W₂SSe₃ [P3̄m1] was studied in DFT (LDA), where its V/N equals 18.9 Å³ per atom.
Within MACE-MPA-0 (machine-learned potential), CsTiO6I [P312] is found to have a V/N of 18.5 Å³ per atom.
Fr₂Rb₂Cu₃AgTe₄ [Cm] was studied in DFT-PBEsol, where its V/N equals 32.5 Å³ per atom.
Within r²SCAN+rVV10, Ca2CuO2F2 [I4/mmm] is found to have a V/N of 12.5 Å³ per atom.
Mg₅HgS₂Se₂Te₂ [P1] was studied in PET-OMAD-S (machine-learned potential), where its V/N equals 27.4 Å³ per atom.
Within DFT-r2SCAN, Al3P2As [Cm] is found to have a V/N of 21.3 Å³ per atom.
half-Heusler TiPdGe was studied in AM05, where its V/N equals 16.9 Å³ per atom. As measured, TiPdGe (P-62m) has a volume of 15.52 Å³/atom (293 K, diffraction).
InSi₅ [P4/mmm] was studied in LAK, where its V/N equals 16.9 Å³ per atom.
PtCuAgZn [P4mm] was studied in DFT-HSE06, where its V/N equals 14.6 Å³ per atom.
Within SCAN+rVV10, Li₃ReO₄ [I4̄2m] (5 GPa) is found to have a V/N of 9.8 Å³ per atom.
PtRhB₂ [I4̄m2] was studied in PET-MAD-S 1.6 (machine-learned potential), where its V/N equals 13.3 Å³ per atom.
Within r²SCAN+D3(BJ), CaCu₂InS₄ [I4̄2m] is found to have a V/N of 19.5 Å³ per atom.
TiSi₃C₄ [P4̄m2] was studied in mBEEF, where its V/N equals 10.9 Å³ per atom.
PtZn₂Al [Pmmn] was studied in r²SCAN+rVV10, where its V/N equals 14.1 Å³ per atom.
NaMgAsO₄ [I4̄] (20 GPa) was studied in DFT (LDA), where its V/N equals 10.7 Å³ per atom.
Li₃LuBr₆ [R3] was studied in DFT-r2SCAN, where its V/N equals 25.6 Å³ per atom.